Simulation summary

| Compound | Space group | Case | Method | Remark | Result | measured |
|---|---|---|---|---|---|---|
| K$_{2}$NbO$_{6}$V | #123 | - | PBE+U | - | formation energy -2.50 eV per atom | - |
| AuCuIn$_{8}$Mn$_{2}$ | #89 | - | DFT (PBE) | - | lattice constant a 6.773 Å; lattice constant c 5.592 Å; density 8.344 g/cm³; mean distance to the nearest neighbour 2.823 Å; shortest distance from Mn to its first shell of neighbours 2.796 Å; longest distance from Mn to its first shell of neighbours 2.922 Å | - |
| Mn2NiAuBi2 | R3m | - | PET-OMat-S (machine-learned potential) | - | volume 21.4 Å³ per atom | - |
| half-Heusler PtSnTi | #216 | (001)-plane biaxial strain: +1.5% | HSE06 hybrid DFT | - | calculated smallest direct gap 2.128 eV | - |
| ordered Zr$_{0.25}$Ti$_{0.75}$N | #74 | - | DFT (PBEsol) | - | volume 10.0 Å³ per atom | - |
| Co$_{5}$IrTa$_{2}$ | #38 | (010)-plane biaxial strain: -1.2% | DFT (PBEsol) | - | lattice constant a 4.114 Å; lattice constant b 5.273 Å; lattice constant c 8.842 Å; density 14.70 g/cm³; mean distance to the nearest neighbour 2.478 Å; shortest distance from Ta to its first shell of neighbours 2.496 Å | - |
| ferroferric oxide | #227 | - | DFT (PBEsol) | not the ground state | density of states within about 0.4 eV of the Fermi level 0.871 states/eV per atom; spin polarisation near the Fermi level -92.59 %; largest spin moment on one atom 3.357 μB | ordered moment 3.6 μB (single crystal, for Fe, 298 K, B (octahedral) site, possibly 1.2% Ti, room temperature uncertain) |
| Pb2CrMoO8 | I-4m2 | - | DFT-LDA | doubtful: it includes the strain energy of another functional's geometry | formation energy -1.94 eV per atom | - |
| H$_{4}$Na$_{2}$NiO$_{10}$Se$_{2}$ | #2 | +2% equibiaxial strain in (100), other strain components zero | DFT (PBE) | doubtful: the differences between the cells may be largely numerical noise or rounding | electron effective mass 4.41 electron masses | - |
| VOCl | - | sheet | HSE06 hybrid DFT | - | largest spin moment on one atom 1.854 μB | - |
| cadmium | #139 | - | TPSS | - | calculated band gap 0.00 eV | Cd (phase not stated): band gap 0 eV (metallic, no gap) |
| MnNiO$_{7}$V$_{2}$ | #5 | - | DFT (PBEsol) | - | mean distance from the Ni site to its 6 nearest neighbours 2.016 Å | - |
| ordered Ni$_{2}$Ge$_{0.5}$Si$_{0.5}$ | #187 | - | BLYP | - | density of states within about 0.2 eV of the Fermi level 0.578 states/eV per atom | - |
| AlCu | #166 | - | PW91 | without LO-TO splitting | highest zone-center phonon 324 cm⁻¹ | - |
| ReSeTe | #164 | - | DFT-LDA | - | density of states within about 0.2 eV of the Fermi level 0.751 states/eV per atom | - |
| rock salt strontium telluride | - | under uniaxial strain of +1% in the [111] direction | DFT (PBE) | - | lattice constant a 6.733 Å; density 4.685 g/cm³; mean distance to the nearest neighbour 3.366 Å; shortest distance from Sr to its first shell of neighbours 3.366 Å; longest distance from Sr to its first shell of neighbours 3.366 Å; mean transverse strain -0.298 % | unstrained SrTe (Fm-3m): a = 6.659 Å (powder, X-ray diffraction); unstrained SrTe (rock-salt, Fm-3m): density 4.83 g/cm³ |
| La2ZnTi3O10 | I-4m2 | -0.5% biaxial strain in the (001) plane | WC | - | calculated smallest direct gap 2.301 eV | - |
| ordered In$_{0.75}$Ga$_{0.25}$N | #6 | - | DFT-LDA | - | volume 14.2 Å³ per atom | - |
| ordered Si$_{0.625}$Ge$_{0.375}$ | #215 | - | PET-MAD-S 1.6 (machine-learned potential) | without LO-TO splitting | highest zone-center phonon 466 cm⁻¹ | - |
| PbSeSnTe | #123 | (001)-plane biaxial strain: -3% | DFT (PBEsol) | - | strain normal to the (001) plane 0.285 % | - |
| chromium thiophosphate | #12 | - | rev-vdW-DF2 | - | largest spin moment on one atom 2.773 μB | ordered moment 2.8 μB (for Cr, 3 K, neutron powder diffraction) |
| titanium disulfide | #164 | +1.5% equibiaxial strain in (0001), other strain components zero | DFT-LDA | doubtful | density of states within about 0.2 eV of the Fermi level 0.185 states/eV per atom | - |
| Ba2ZrPbO6 | Fm-3m | +2% biaxial strain in the (111) plane | DFT (PBE) | - | volume 16.1 Å³ per atom | - |
| ordered Sn$_{0.5}$Ge$_{0.5}$O$_{2}$ | #150 | - | PBEsol+D3 | - | calculated smallest direct gap 2.404 eV | - |
| ordered ZrW$_{0.5}$Mo$_{0.5}$S$_{4}$ | #6 | - | PBE+D3(BJ) | - | shortest distance from Zr to its first shell of neighbours 2.514 Å; longest distance from Zr to its first shell of neighbours 2.600 Å | - |
| ScTaO4 | I-4m2 | - | HSE06 hybrid DFT | - | calculated smallest direct gap 4.473 eV | - |
| ordered ZnS$_{0.8}$Se$_{0.2}$ | #119 | (001)-plane biaxial strain: -2.4% | HSEsol | - | calculated band gap 2.93 eV | - |
| Mo5Co3Pt2 | P4/mmm | - | rev-vdW-DF2 | doubtful: it includes the strain energy of another functional's geometry | formation energy -0.12 eV per atom | - |
| AsBiMn$_{2}$O$_{6}$ | #146 | constrained to the BiMn$_{2}$SbO$_{6}$ lattice | DFT (PBE) | - | largest spin moment on one atom 3.697 μB | - |
| AlN | P63/mmc | - | HSE06@PBE | - | calculated band gap 6.08 eV | AlN (phase not stated): band gap 6.2 eV (298 K, second group's measurement, ±0.1 eV, optical absorption) |
| Pb2TiHfO6 | P4/mmm | - | mBJ | - | calculated band gap 2.32 eV | - |
| tetragonal tungsten(VI) oxide | #130 | under uniaxial strain of -3% in the [110] direction | CHGNet 0.3.0 (machine-learned potential) | - | volume 13.9 Å³ per atom | unstrained WO3 (P4/ncc): volume 13.74 Å³/atom (diffraction) |